Calculated properties

Zn4Hg4TeSSe6 (space group #6) by r2SCAN+D3(BJ)+SOC (remark: doubtful: it includes the strain energy of another functional's geometry) => mixing enthalpy with respect to R3m Zn2Hg2SSe3 and R3m Zn2Hg2TeSe3 1.995 meV per atom
tin germanide (SnGe3) (space group #166), Al at the Sn position (AlSn), 1/8 substitution by r2SCAN => substitutional energy -0.08 eV
calcium platinum oxide (Ca2PtO4) (space group #55), (100) slab, 14.3 Å thick layer by r2SCAN+rVV10 => γ_surf 2.23 J/m²
cubic perovskite BaMoO3 (space group Pm-3m), Ag substituting for Mo, 1 in 8 by AM05 => electronic DOS in a window of about ±0.4 eV centered on the Fermi energy 0.420 states/eV per atom
CuGe2P3 (010) surface (space group #9), 17.0 Å thick layer by HSE06 => IP 5.02 eV
scandium aluminum nitride (Sc2AlN3) (space group #139) by MS2 => CBM effective mass 0.24 m₀
Sc3HfAl8 (space group Cm) by r2SCAN => a 9.208 Å, length of lattice vector b 5.316 Å, lattice parameter c 9.213 Å
niobium tungsten molybdenum sulfide (NbW2MoS8) (space group #6), 2D form, 2 monolayers by LDA => electronic DOS in a window of about ±0.2 eV centered on the Fermi energy 0.293 states/eV per atom
MnHgSe2 (space group P63/mmc), neutral Se vacancy, 32-atom cell by r2SCAN => avg. 1NN radial relaxation around the defect (+ outward, − inward) 0.164 Å, max. displacement of host atoms 0.311 Å
CaLa2Ir intermetallic, thin (11-20)-oriented layer, thickness: approx. 8 Å, indexing: ordered cell, substitution: Y for outermost Ca by r2SCAN => calculated bandgap energy 0.00 eV
RhCo3 (space group P63/mmc), (0001) surface, 4.1 Å film by r2SCAN => γ_surf 2.10 J/m²
ScZrCoZn (space group F-43m), Hf substituting for Sc, 1 in 8 by PBEsol+DMFT => largest persistent d-electron local moment in the paramagnet 0.540 μ_B, largest unscreened (instantaneous) d-shell local moment 1.549 μ_B
Y4PdCu2Zn, (11-20) film, about 7 Å thick ({110} on the underlying cubic axes), with Li for the outermost Cu by LDA => calculated bandgap energy 0.00 eV
Al4P3As (space group #156) by revTPSS => CBM effective mass 0.33 m₀
orthorhombic GdF3 (100) surface, 9.8 Å thick layer by r2SCAN => IP 7.71 eV
Re2SSeTe2 (space group #2), 2D form, 2 monolayers by optB88-vdW => IP 5.10 eV
calcium hafnium niobium nitride (Ca4HfNb3N8) (space group #166) by optB86b-vdW => electronic DOS in a window of about ±0.4 eV centered on the Fermi energy 0.308 states/eV per atom
magnesium silicide (Mg2Si) (space group #129) by PBEsol => ΔEf -0.08 eV atom⁻¹ [experiment: Mg2Si (Fm-3m): formation enthalpy -67 kJ/mol]
Ga3AlSe2S2 (space group #156), neutral Al vacancy (VAl), 32-atom supercell, elemental reference states by rVV10 => formation energy E_f 2.79 eV
NpSi (space group Cmcm), (001) surface, 17.0 Å film by HISS => electronic DOS in a window of about ±0.2 eV centered on the Fermi energy 0.469 states/eV per atom
titanium telluride (Ti5Te4) (space group #87), (101) slab, 3.4 Å thick layer by LDA (remark: doubtful: it includes the strain energy of another functional's geometry) => γ_surf 1.27 J/m²
LiNbO3-type ZnGeO3, Rh at the Ge position (RhGe), Rh doping level: 25% by r2SCAN+D3(BJ) => cell spin magnetic moment 1 μ_B, maximum spin magnetic moment on a single atom 0.520 μ_B
calcium silver germanide (CaAgGe2), thin (010)-oriented layer, thickness: approx. 8 Å, indexing: ordered cell, substitution: Au for outermost Ag by PBEsol => electronic DOS in a window of about ±0.2 eV centered on the Fermi energy 0.452 states/eV per atom
ZrNbMn2 (space group Fm-3m), (110) surface, 6.5 Å film by HSE06 => total magnetic moment per atom 0.99 μB per atom
potassium iron arsenide (KFeAs) (space group #129) by PBEsol+DMFT => largest persistent d-electron local moment in the paramagnet 0.641 μ_B, largest unscreened (instantaneous) d-shell local moment 1.887 μ_B
cesium lithium chloride (CsLiCl2) (space group #129), (001) slab, 9.4 Å thick layer by HSE06 => average nearest-neighbor distance ⟨dNN⟩ 2.682 Å, separation of the film's two opposite outermost atomic planes 6.243 Å, shortest nearest-neighbor distance 2.327 Å
clinopyroxene MgGeO3, Mo at the Mg position (MoMg) (site 2 of 2), Mo doping level: 12.5% by r2SCAN => a 9.635 Å, length of lattice vector b 8.968 Å, lattice parameter c 5.227 Å, mean distance between the dopant and its 6 nearest neighbours 2.136 Å, change in cell volume per atom 1.949 %
GeRhTe3 (space group #148), 2D form, 1-layer by r2SCAN+D3(BJ) => cleavage energy Ecl 0.36 J/m²
SrSnGeO5 (space group #15), neutral Sn vacancy (VSn), 32-atom supercell, elemental reference states by PBEsol => formation energy E_f 11.74 eV
V3Mo2Ru intermetallic (space group #123), (101) slab, 11.4 Å thick layer by r2SCAN => average nearest-neighbor distance ⟨dNN⟩ 2.529 Å, separation of the film's two opposite outermost atomic planes 10.20 Å, shortest nearest-neighbor distance 2.426 Å
Hf4ZrCo5 intermetallic (space group #123) by MACE-MPA-0 (machine-learned potential) => elastic stiffness coefficient c44 43.68 GPa, Hill-averaged Poisson ratio 0.351, vL (polycrystal) 4.157 km s⁻¹, isotropic aggregate VS 1.991 km s⁻¹, ΘD (elastic) 265.9 K
Ag7Cu2 (space group R-3), neutral Ag vacancy (next to 6 Ag and 6 Cu), 36-atom cell, Cu-rich by PBEsol => formation energy E_f 1.18 eV